Simulation summary

Task: estimate the HSE06 result for Mg₂TiO₃ [P6̄m2].
Answer: theoretical band gap 1.88 eV

Q: What does DD-r²SCANH give for CsDyZnSe3 [Cmcm] (remark: 4f levels left out)?
A: The theoretical band gap is 3.65 eV.

Task: estimate the HSE06 result for Ag₂CuVO₄ [Cc].
Answer: theoretical band gap 2.03 eV

Task: estimate the r²SCANh result for CuCdAlS₃ [Cm].
Answer: theoretical band gap 1.81 eV

Task: estimate the r²SCAN result for Ni₄In₂RhRuO₁₂ [R3] (remark: without spin-orbit coupling).
Answer: theoretical band gap 0.07 eV

Task: estimate the HSE06 result for Mn₁₁ScGe₁₁BO₃₆ [P1].
Answer: theoretical band gap 2.77 eV

Q: What does HSE06 give for Si₅As₆O₂₅ [R3]?
A: The theoretical band gap is 4.68 eV.

Task: estimate the r²SCAN result for LiReO₃ [Pccn].
Answer: theoretical band gap 0.00 eV

Task: estimate the HSE06 result for In3GaGeTe4 [Pa-3].
Answer: theoretical band gap 1.16 eV

Q: What does DD-r²SCANH with spin-orbit coupling give for Zn₁₁SnTe₈Se₄ [P1]?
A: The theoretical band gap is 1.42 eV.

Task: estimate the HSE06 result for Y₃AsSe₃ [Pm3̄m].
Answer: theoretical band gap 0.73 eV

Task: estimate the HSE06 result for PoO(TeO₃) [Pnma].
Answer: theoretical band gap 3.89 eV

Task: estimate the HSE06 result for BiSc₃(BO₃)₄ [R32].
Answer: theoretical band gap 5.23 eV

Task: estimate the r²SCAN result for Mn3Ru5OsSn3 [P3m1].
Answer: theoretical band gap 0.00 eV

Q: What does r²SCAN give for La11Cr4ThN20 [Cm]?
A: The theoretical band gap is 0.00 eV.

Task: estimate the r²SCAN result for CuHf₄Se₄S₄ [F4̄3m].
Answer: theoretical band gap 0.00 eV

Task: estimate the HSE06 result for Sr₅O₂(AsO₄)₂ [P42₁2].
Answer: theoretical band gap 3.79 eV

Q: What does HSE06 give for alpha-Sr2V2O7 [P-1]?
A: The theoretical band gap is 5.06 eV.
When Sr2V2O7 (P-1) is measured, the band gap is 2.97 eV (powder, UV-visible absorption edge).

Task: estimate the HSE06 result for scandium orthoniobate (ScNbO₄) [Cmcm].
Answer: theoretical band gap 5.03 eV
Experimentally, ScNbO4 (monoclinic wolframite-type, P2/c) has a band gap of 4.8 eV (powder, UV-vis diffuse reflectance).

Q: What does HSE06 give for Bi₂Sb₃As₃O₁₂ [P1̄]?
A: The theoretical band gap is 3.65 eV.

Task: estimate the HSEsol result for SrAg₁₅ZnGa₈Al₇Se₃₂ [P4̄].
Answer: theoretical band gap 1.61 eV

Q: What does HSE06 give for MoPoO5 [P21/c]?
A: The theoretical band gap is 3.62 eV.

Task: estimate the r²SCANh result for Ti₅OsSi₁₂O₃₆ [C2].
Answer: theoretical band gap 1.79 eV

Q: What does HSE06 give for SrLaScSiO6 [R3]?
A: The theoretical band gap is 5.85 eV.